{"compound": "WS3", "space_group": "P4/nmm", "system": "at 2 GPa", "method": "SevenNet-l3i5+D3(BJ) (machine-learned potential)", "remark": "doubtful: it relaxed to a cell whose proportions differ from the given one's by over 8%", "volume [Å³/atom]": 27}
{"compound": "MnFePt6", "space_group": "P4/mmm", "system": "+1.5% uniaxial strain along [110]", "method": "r²SCAN", "lattice constant a [Å]": 3.923, "lattice constant c [Å]": 7.766, "density [g/cm³]": 17.81, "mean distance to the nearest neighbour [Å]": 2.741, "shortest distance from Pt to its first shell of neighbours [Å]": 2.738, "longest distance from Pt to its first shell of neighbours [Å]": 2.796}
{"compound": "Mg2ZnO3", "space_group": "P-3m1", "system": "-3% uniaxial strain along [0001], other dimensions held", "method": "GW (G0W0 from PBE)", "calculated smallest direct gap [eV]": 5.477}
{"compound": "La5Sb3", "space_group": "P6_3/mcm", "method": "SevenNet-l3i5 (machine-learned potential)", "formation energy [eV/atom]": -1.0, "experiment": "formation enthalpy -853.7 kJ/mol (300 K, direct-reaction isoperibol calorimetry)"}
{"compound": "InGaAlSb3", "space_group": "P3m1", "method": "MACE-MPA-0 (machine-learned potential)", "formation energy [eV/atom]": -0.1}
{"compound": "C15 ZrFe2", "method": "r²SCAN", "magnetic moment [μB/atom]": 1.1, "experiment": "saturation moment per atom 1.153 μB (single crystal, 4.2 K, saturation magnetization)"}
{"compound": "Cd2SSe", "space_group": "P3m1", "system": "+1.5% uniaxial strain along [0001], other dimensions held", "method": "GGA-PBEsol", "energy relative to the unstrained cell [meV/atom]": 1.433, "uniaxial stress, positive in tension [GPa]": 1.346}
{"compound": "CuGaO2", "space_group": "R3m", "method": "GGA-PBE", "lattice constant a [Å]": 3.291, "lattice constant c [Å]": 16.05, "density [g/cm³]": 5.467, "mean distance to the nearest neighbour [Å]": 1.925, "shortest distance from Ga to its first shell of neighbours [Å]": 1.865, "longest distance from Ga to its first shell of neighbours [Å]": 1.987, "experiment": "CuGaO2 (R-3m): density 6.034 g/cm³ (X-ray)"}
{"compound": "ordered Zn0.5Hg0.5S0.5Se0.5", "space_group": "R3m", "system": "-2% uniaxial strain along [11-20]", "method": "GGA-PBEsol", "energy relative to the unstrained cell [meV/atom]": 1.814, "uniaxial stress, positive in tension [GPa]": -1.173}
{"compound": "Ga3AsSb2", "space_group": "I-4m2", "system": "+2.4% uniaxial strain along [001], other dimensions held", "method": "GGA-PBEsol", "mean distance to the nearest neighbour [Å]": 2.585, "shortest distance from Ga to its first shell of neighbours [Å]": 2.528, "longest distance from Ga to its first shell of neighbours [Å]": 2.646}
{"compound": "In2GaSbAs2", "space_group": "P3m1", "method": "GGA-PBE", "formation energy [eV/atom]": -0.2}
{"compound": "Pb2SiSe4", "space_group": "P2_1/c", "system": "+3% uniaxial strain along [001]", "method": "GGA-PBE", "volume [Å³/atom]": 31, "experiment": "unstrained Pb2SiSe4 (P21/c): volume 27.97 Å³/atom (diffraction)"}
{"compound": "corundum-type Ga2O3", "method": "r²SCAN", "calculated band gap [eV]": 3.6, "experiment": "band gap 5.1 eV (α, corundum)"}
{"compound": "Ti4CN3", "space_group": "Cmmm", "system": "+2% biaxial strain in the (001) plane", "method": "r²SCAN", "lattice constant a [Å]": 6.154, "lattice constant b [Å]": 8.696, "lattice constant c [Å]": 2.979, "density [g/cm³]": 5.115, "mean distance to the nearest neighbour [Å]": 2.138, "shortest distance from Ti to its first shell of neighbours [Å]": 2.132}
{"compound": "MgSiO3", "space_group": "C2/m", "method": "r²SCAN", "electron effective mass [m_e]": 0.44}
{"compound": "SnSSe", "space_group": "P6_3mc", "system": "+0.8% biaxial strain in the (0001) plane", "method": "GW (G0W0 from PBE)", "calculated band gap [eV]": 1.1, "experiment": "SnSSe (alloy, P-3m1): band gap 1.59 eV (nanostructure, diffuse reflectance)"}